Calculated properties

Crystal, Symmetry, Case, Functional, Remark, Result, experiment
niobium chromium nitride Nb₂CrN₃, "P6̄m2, hexagonal", -, DFT (PBEsol), -, ΔHf -1.06 eV per atom, -
hafnium molybdenum nitride HfMoN₂, "P6̄m2, hexagonal", -, DFT (PBE), doubtful: it includes the strain energy of another functional's geometry, ΔHf -0.87 eV per atom, -
Fe5PtNi4, P4/mmm, +5.4% shear strain between [100] and [001], r2SCAN meta-GGA, -, DOS within ~0.2 eV of EF 0.605 states/eV per atom; near-EF spin polarization -53.63 %; maximum site-projected spin moment 2.986 μB, -
high-temperature clinoenstatite (magnesium metasilicate), -, -, DFT (PBEsol), -, mean atomic volume 10.8 Å³/atom, MgSiO3 (Pbca): volume = 10.43 Å³/atom (diffraction)
LiCoPtO4, Imma, -, PBE+U, -, ΔHf -1.49 eV per atom, -
Fe7Pd, Cmmm, -, DFT (PBE), -, DOS within ~0.2 eV of EF 0.922 states/eV per atom; near-EF spin polarization 4.03 %; maximum site-projected spin moment 2.673 μB, -
tantalum tungsten titanium carbide Ta₄WTiC₆, "C2/m, monoclinic", +1.2% (100) biaxial strain, revTPSS, -, DOS within ~0.4 eV of EF 0.332 states/eV per atom, -
NiCu₂ intermetallic, "Fm3̄m, cubic", -, EAM (force field), -, mean atomic volume 14.1 Å³/atom, -
HfSiO4, I-4m2, -, WC, -, mean atomic volume 11.3 Å³/atom, HfSiO4 (I41/amd): volume = 10.73 Å³/atom (diffraction)
ordered Sr₀.₅Ca₀.₅CuSb, "P3̄m1, trigonal", uniaxially strained by -1% along [0001], DFT (PBE), doubtful, DOS within ~0.2 eV of EF 0.060 states/eV per atom, -
AuCu₂Sn intermetallic, "F4̄3m, cubic", -, r2SCAN+rVV10, -, DOS within ~0.2 eV of EF 0.230 states/eV per atom; mean Fermi velocity ⟨vF⟩ 11.48 10⁵ m/s, -
WMoS4, P-6m2, -, rev-vdW-DF2, -, mean atomic volume 17.9 Å³/atom, -
rock-salt zirconium nitride, "Fm3̄m, cubic", -, DFT (PBEsol), -, mean atomic volume 11.7 Å³/atom, volume = 11.99 Å³/atom (diffraction)
ordered CdSe₀.₅Te₀.₅, "R3m, rhombohedral", -, Stillinger-Weber (force field), without LO-TO splitting, maximum zone-center phonon frequency (no LO-TO splitting) 242 cm^-1, -
CoRuTa₄ intermetallic, "P4/mmm, tetragonal", -, DFT (PBEsol), -, theoretical energy band gap 0.00 eV, -
HfPtS₂Se₂, "Pm, monoclinic", applied [010]–[100] shear of +3%, PBE+D3(BJ), -, energy difference ΔE with respect to the unstrained lattice 0.878 meV per atom; shear stress component 0.438 GPa, -
scandium indium nitride Sc₂InN₃, "P3̄m1, trigonal", -, PW91, -, G_Hill 113.4 GPa; E_VRH 282.0 GPa; elastic stiffness c11 370.6 GPa; elastic stiffness c12 100.9 GPa; elastic stiffness c13 87.15 GPa, -
TlMnO3, R3c, -, PET-OMat-S (machine-learned potential), -, maximum phonon frequency at Γ (simulation cell) 502.1 cm^-1, -
AgGaSSe, C2, C2 order, RPBE, -, mean atomic volume 25.7 Å³/atom, -
BaSrHfGeO₆, "F4̄3m, cubic", -, MACE-MPA-0 (machine-learned potential), -, lowest optical phonon frequency at Γ (imaginary shown as negative) 70.70 cm^-1, -
ReFePt2, Pmmm, on the lattice of MnFePt2, DFT (PBE), -, magnetic moment per atom 0.00 μB/atom, -
ordered Cd₀.₅Zn₀.₅S, "P3m1, trigonal", -0.5% (0001) biaxial strain, DFT-LDA, -, hole eff. mass (directional harmonic avg.) 0.398 m_e; energy difference ΔE with respect to the unstrained lattice 0.496 meV per atom; ⟨σ∥⟩ (tension positive) -0.632 GPa, -
B2NP, P3m1, -, HSE06@PBE, -, theoretical min. direct gap 1.812 eV, -
Ge₂N₂O, "Cmc2₁, orthorhombic", -1% (010) biaxial strain, DFT (PBE), -, maximum first-shell O–neighbour separation r_max 1.790 angstrom; perpendicular strain ε⊥ along the (010) normal 0.386 %, -
Li₈GeO₆, "P6₃cm, hexagonal", uniaxially strained by -1% along [11̄00], DFT (PBEsol), -, cell parameter a 5.443 angstrom; c-axis lattice parameter 10.73 angstrom; density 2.687 g cm⁻³; nearest-neighbor distance averaged over all atoms 1.878 angstrom; d_min(Ge–first shell) 1.758 angstrom; maximum first-shell Ge–neighbour separation r_max 1.803 angstrom, "unstrained Li8GeO6 (P63cm): a = 5.501, c = 10.722 Å (diffraction)"
ZnSiPSb, "R3m, rhombohedral", -, PET-MAD-S 1.6 (machine-learned potential), -, ΔHf 0.08 eV per atom, -
NaAg₂Br₂I, "P3m1, trigonal", -, DFT (PBEsol), doubtful, low-frequency dielectric constant 11.6, -
DyBi₂O₄Cl, "P4/mmm, tetragonal", -, DFT (PBE), -, magnetic moment per atom 0.63 μB/atom, -
ZrSnS₂Se₂, -, "2D sheet, isotropic in-plane strain of +1%", DFT (PBE), -, energy difference ΔE with respect to the unstrained lattice 1.701 meV per atom; mean in-plane stress (σxx + σyy)/2 (negative in compression) 0.682 N/m, -
LiAlSbNbO6, Pm, -, vdW-DF-cx, -, ΔHf -2.49 eV per atom, -
W2Se3S, -, "sheet, +2.4% biaxial strain in its plane", Stillinger-Weber (force field), -, energy difference ΔE with respect to the unstrained lattice 16.00 meV per atom; mean in-plane stress (σxx + σyy)/2 (negative in compression) 3.333 N/m, -
titanium tungsten oxide TiWO₅, "Amm2, orthorhombic", -, vdW-DF-cx, -, DOS within ~0.2 eV of EF 0.083 states/eV per atom, -